Calculated properties

At the HSE level, NaNbTe2 in R3m shows a calculated band-gap energy of 0.9 eV.

According to r²SCAN, CrGe2 in I4/mmm, no. 139 has a ΔEf of 0.2 eV/atom.

At the r²SCAN level, YZnSb in P6_3/mmc, no. 194 shows a calculated band-gap energy of 0.0 eV.

At the r²SCAN level, CsInO2 in I-42d, no. 122 shows an ε_inf of 3.53, a lowest optical phonon frequency at Γ of 65 cm-1 and a frequency of the highest optical mode at the Γ point (LO–TO splitting included) of 685 cm-1.

At the r²SCAN level, γ-TiH in P4_2/mmc, no. 131 shows an average volume per atom of 10 A^3/atom.

According to r²SCAN, Ag3Ir(CN)6 in C2/m, no. 12 (remark: without LO-TO splitting) has a top zone-centre optical mode of 2261 cm-1.

According to r²SCAN, Pb6CdTeO10 in C2221 has a magnetic moment per atom of 0.0 Bohr magnetons per atom.

At the PBEsol with the coupling to phonons level, antiperovskite Ni3InN shows an electronic specific heat coefficient γ of 5.11 mJ/(mol K²).

At the r²SCAN level, KNa2S in P-3m1, no. 164 shows a calculated density of 1.47 g/cm^3, a cohesive energy (E_coh) of 2.31 eV/atom and an electronic density of states at the Fermi level N(EF) of 0.263 per eV per atom.

At the r2SCAN+rVV10 level, MgSeO3 in Pnma, no. 62 shows a calculated density of 4.48 g/cm^3, an energy relative to competing phases of 17 meV/atom and a cohesive energy (E_coh) of 4.43 eV/atom.

According to r2SCAN+rVV10, NaPaKr2Cl6 in Fm-3m has a calculated density of 3.43 g/cm^3, an energy relative to competing phases of 20 meV/atom and a cohesive energy (E_coh) of 3.34 eV/atom.

According to r2SCAN+rVV10, LuSe3 in Cmcm has a ΔEf of -1.3 eV/atom.

At the r2SCAN+rVV10 level, YScCF2 in P3m1 shows a magnetic moment per atom of 0.0 Bohr magnetons per atom.

According to r²SCAN, CsNaRhH5 in Pmm2 has a calculated density of 3.63 g/cm^3, an energy relative to competing phases of 73 meV/atom and a cohesive energy (E_coh) of 2.66 eV/atom.

At the r²SCAN level, CsMoReO7 in R3, no. 146 shows a magnetic moment per atom of 0.0 Bohr magnetons per atom.

According to r²SCAN, La2(CN2)F4 in R-3m has a calculated density of 4.93 g/cm^3, an energy relative to competing phases of 44 meV/atom and a cohesive energy (E_coh) of 6.19 eV/atom.

At the r²SCAN level, InSbS2 in P1, no. 1 shows a calculated density of 4.65 g/cm^3 and a cohesive energy (E_coh) of 3.03 eV/atom.

According to r²SCAN, Ti3SiC2 in P6_3/mmc, no. 194 has a planar-surface αs of 46 %, a Q_LSP (−ε′/ε″) at 633 nm of 0.00, a reflectivity at 633 nm of 52 %, a visible light transmittance of a film 10 nm thick of 22 % and a polarization-dependent reflectance difference (633 nm) of 1 points.

At the r2SCAN+U level, perovskite NaVF3 shows a calculated density of 3.57 g/cm^3 and an energy relative to competing phases of -11 meV/atom.

At the isotropic Eliashberg theory in PBEsol level, Y2HfN3 in Immm, no. 71 shows a superconducting transition temperature from isotropic Eliashberg theory of 0.3 K.

At the a calculation of masses (PBEsol's bands fitted to HSE06's, without spin-orbit coupling) level, LiBa2AgH6 in P4/mmm, no. 123 (carriers: electrons) shows a smallest HSE06 direct gap between the first and second conduction bands near the band edge of 0.00 eV.

At the r2SCAN+rVV10, for the best-conducting or the mean polarisation level, AgSn2SbTe4 in Cmmm, no. 65 (remark: above a zero of ε1 at 0.24 eV that is too damped to count) shows a lowest plasmon energy (best-conducting or mean polarization) of 15.21 eV.

At the HSE level, CuScS2 in P3m1, no. 156 shows a calculated band-gap energy of 2.0 eV. As measured, CuScS2 (P3m1) has a band gap of 2.05 eV (powder, diffuse reflection spectroscopy).

According to r2SCAN, of the electrons alone, at long wavelengths, Pt2As3P in R-3, no. 148 has a real part of the refractive index of 4.660 and a birefringence of 0.116.

According to r²SCAN, Nb6MoGe3B8 in P3m1, no. 156 has a ΔEf of -0.6 eV/atom.

According to r²SCAN, SrPrCrO4 in I4mm, no. 107 (remark: 4f moments left out) has a maximum on-site magnetic moment of 2.28 μB, a magnetization of 0.00 T and an E(lowest non-FM order) − E(FM) of -99 meV per magnetic atom.

At the isotropic Eliashberg theory in PBEsol level, HfBeB in P6_3/mmc, no. 194 shows a superconducting transition temperature from isotropic Eliashberg theory of 0.5 K.

According to HSE, Cs2SiB4O9 in C2, no. 5 has a calculated band-gap energy of 6.4 eV.

According to r2SCAN+rVV10, (ClO2)PF6 in Cmm2, no. 35 has a ΔEf of -1.8 eV/atom.

At the LDA level, ZrNb2MoN4 in P-6m2 shows a ΔEf of -1.4 eV/atom.

At the r²SCAN level, Rb2ScInO4 in P2/m, no. 10 shows an average electron effective mass of 0.37 mₑ.

According to HSE, Ba5CdC12O12N12 in R-3 has a calculated band-gap energy of 5.7 eV.